{"compound": "cubic Li6MgTe4", "space_group": "Fd-3m, #227", "method": "r2SCAN+rVV10", "density [g cm⁻³]": 3.42, "atomization energy per atom [eV atom⁻¹]": 3.01}
{"compound": "monoclinic Pd5Cd(001)", "space_group": "C2/m, #12", "system": "slab: large", "method": "RPBE", "ΔE_H (RPBE) [eV]": -0.23, "ΔE_S (RPBE) [eV]": -0.56, "ΔE_H* − ΔE_S* (RPBE) [eV]": 0.33}
{"compound": "rhombohedral Zr16Co2As17", "space_group": "R-3m, #166", "method": "r²SCAN", "enthalpy of formation [eV atom⁻¹]": -1.23}
{"compound": "chalcopyrite lithium indium disulfide", "method": "r2SCAN+rVV10", "cell volume per atom [Å^3/atom]": 22.5, "measured": "LiInS2 (Pna21): volume = 22.43 Å³/atom (diffraction)"}
{"compound": "orthorhombic CdIn3O5F", "space_group": "I2_12_12_1, #24", "method": "r2SCAN+rVV10", "K0 [GPa]": 154}
{"compound": "Ba4TiBi4", "space_group": "P-43n", "method": "r2SCAN+rVV10", "density [g cm⁻³]": 6.31, "energy relative to the most stable decomposition products [meV atom⁻¹]": 5, "atomization energy per atom [eV atom⁻¹]": 3.68}
{"compound": "hexagonal LiCu3AlSbO6(21-30)", "space_group": "P6_322, #182", "method": "r²SCAN", "surface energy σ [J/m²]": 1.07}
{"compound": "zinc-blende calcium monotelluride", "method": "G0W0 with spin-orbit coupling", "theoretical E_gap [eV]": 4.51, "measured": "CaTe (Fm-3m): optical gap = 4.1 eV"}
{"compound": "TiWFe4Al2", "space_group": "P4/mmm", "system": "(112) surface, no spin", "method": "r²SCAN", "work function [eV]": 4.70}
{"compound": "tetragonal MnIr2", "space_group": "I4/mmm, #139", "method": "r²SCAN", "cell volume per atom [Å^3/atom]": 13.8}
{"compound": "cubic Ti5Os8Sn3", "space_group": "Pm-3m, #221", "method": "r2SCAN+rVV10", "K0 [GPa]": 263}
{"compound": "pyrochlore gadolinium hafnate(111)", "method": "r²SCAN", "remark": "may be polar", "surface energy σ [J/m²]": 1.62}
{"compound": "orthorhombic W2Re2AlSi7", "space_group": "Imm2, #44", "method": "r²SCAN", "G [GPa]": 179, "elastic modulus (E) [GPa]": 429}
{"compound": "monoclinic Nb7Pd4Pt12Au4", "space_group": "C2/m, #12", "method": "r²SCAN", "density [g cm⁻³]": 16.26, "energy relative to the most stable decomposition products [meV atom⁻¹]": 16, "D(EF) [per eV per atom]": 0.41}
{"compound": "trigonal La10Ir23", "space_group": "P-3m1, #164", "method": "r²SCAN", "enthalpy of formation [eV atom⁻¹]": -0.68}
{"compound": "ZrSb3", "space_group": "Pmc21", "method": "r2SCAN+D4", "cell volume per atom [Å^3/atom]": 25.6}